DFT results

crystal & space group & experiment & functional & remark & result \\
\hline
Rb3Sb2Br9 & P-3m1 & a = 7.939, c = 9.718 Å (diffraction) & HSE & - & lattice constant a 7.986 angstrom; lattice parameter c 9.749 angstrom \\
Mn3Sn & P63/mmc & C33 165.3 GPa (hexagonal kagome, antiferromagnetic, single crystal, 300 K, resonant ultrasound spectroscopy), C44 52 GPa (hexagonal kagome, antiferromagnetic, single crystal, 300 K, resonant ultrasound spectroscopy), C66 50.8 GPa (hexagonal kagome, antiferromagnetic, single crystal, 300 K, resonant ultrasound spectroscopy) & r2SCANh & - & elastic stiffness c33 124 GPa; elastic stiffness c44 42.1 GPa; elastic stiffness c66 41.6 GPa \\
MgAl2O4 spinel & - & volume 9.45 Å³/atom (diffraction) & LAK & - & average volume per atom 9.5 Å^3/atom \\
ZnMn2O4 & I41/amd & - & r2SCAN+rVV10 & the highest of several in any direction; with HSE06's ε∞ & Γ-point LO phonon wavenumber 741 1/cm \\
NbMn2 Laves phase & - & - & optB86b-vdW & - & spin magnetic moment of Nb 0.01 Bohr magnetons; spin magnetic moment of Mn 0.71 Bohr magnetons \\
eskolaite (Cr2O3) & - & shear modulus 130 GPa (α-alumina structure, polycrystal, 300 K), Young's modulus 283 GPa (bulk oxide), Poisson's ratio 0.266 (isotropic average of measured elastic constants), C11 374 GPa (single crystal), C12 148 GPa (eskolaite, 298 K), C13 175 GPa (eskolaite, 298 K) & AM05 & - & isotropic shear modulus 95.2 GPa; aggregate Young's modulus 248 GPa; isotropic Poisson ratio ν 0.304; elastic stiffness c11 290 GPa; elastic stiffness c12 131 GPa; elastic stiffness c13 185 GPa \\
monoclinic B2S3 & P21/c & volume 20.04 Å³/atom (diffraction) & GGA-PBEsol & - & average volume per atom 20.7 Å^3/atom \\
Mo2BC & Cmcm & Debye temperature 529 K (orthorhombic, polycrystal, calorimetric, computed per mole of Mo atoms, not per all atoms) & B3LYP & - & θD 704 K \\